First-principles data

| crystal | space group | system | theory | remark | result | experiment |
|---|---|---|---|---|---|---|
| Co2NiCu | R3m | (11-20) surface, 3.7 Å film | PBEsol | - | theoretical E_g 0.00 eV | - |
| Ag3Ni3O8Te | C2/m, No. 12 | neutral Vac_{O} (next to 2 Ni and 1 Te), 30-atom simulation cell | PBEsol | doubtful: the average over energy may be far from the value at the Fermi level itself, and can even change the other way | degree of spin polarisation around E_F 47.41 % | - |
| In3AlAsSb3 | P3m1 | Cd substituting for Al, 1 in 4 | HSE06 | - | substitution energy E_sub 0.37 eV | - |
| D019 Ir3W | - | - | r2SCAN+rVV10 | - | volume 14.4 Å³ per atom | volume = 14.35 Å³/atom (diffraction) |
| rubidium tungsten bromide RbWBr6 | R-3m, No. 166 | - | r²SCAN | - | volume 33.5 Å³ per atom | - |
| Pt-In-Ga compound Pt3In8Ga | Pm-3m, No. 221 | neutral Vac_{Pt}, 24-atom cell, chemical potentials of the pure elements | rMS-RPBEl | doubtful: it includes the strain energy of another functional's geometry | defect formation enthalpy ΔH_f 2.01 eV | - |
| Ag2In2STe3 | C2, No. 5 | O_{S}, 1 out of 4 | r²SCAN | - | substitution energy E_sub -0.36 eV | - |
| potassium manganese fluoride KMnF3 | - | thin film exposing the (100) face, roughly 9 Å in thickness, outermost F sites occupied by H | HSE06 | - | theoretical E_g 3.63 eV | - |
| SrAl4O7 | C2/c | Mo substituting for Sr, 1 in 4 | PBEsol0 | - | theoretical widest band gap in the vicinity of the Fermi level 3.949 eV; theoretical gap between the highest occupied and lowest unoccupied levels 3.949 eV; total spin magnetic moment of the cell 4 μ_B; highest spin moment of any atom 2.574 μ_B | SrAl4O7 (C2/c): optical gap = 5.11 eV (powder, doped with 15% Dy3+, combustion synthesis, UV absorption) |
| SrN | C2/m | (001) surface, 6.6 Å film | r²SCAN | - | E_vac − E_F 1.79 eV | - |
| La8Sb3SnTe4 | R-3m, No. 166 | neutral Vac_{Te} (site 1 of 2), 32-atom cell, chemical potentials of the pure elements | PBEsol | - | defect formation enthalpy ΔH_f 4.18 eV | - |
| ScNiAlN | P4/nmm | (100) surface, 8.3 Å film | r²SCAN | - | average nearest-neighbor distance 2.065 Å; film thickness (nucleus to nucleus) 7.325 Å; minimum distance between any two atoms 1.861 Å | - |
| platinum tin telluride PtSnTe | Pca21, No. 29 | (100) surface plane, 9.7 Å thick | r2SCAN+SOC | - | theoretical E_g 0.00 eV | - |
| lutetium scandium oxide LuScO3 | P63/mmc, No. 194 | - | PBEsol | without LO-TO splitting | highest-frequency Γ mode without LO–TO splitting 677 cm-1 | - |
| Ta-Rh compound TaRh2 | Cmcm, No. 63 | (001) surface plane, 7.8 Å thick | HSE06 | - | E_vac − E_F 4.58 eV | - |
| hafnium niobium nitride Hf4NbN4 | I4/m, No. 87 | (001) surface plane, 9.1 Å thick | HSEsol | doubtful: it includes the strain energy of another functional's geometry | specific surface energy 1.91 J m⁻² | - |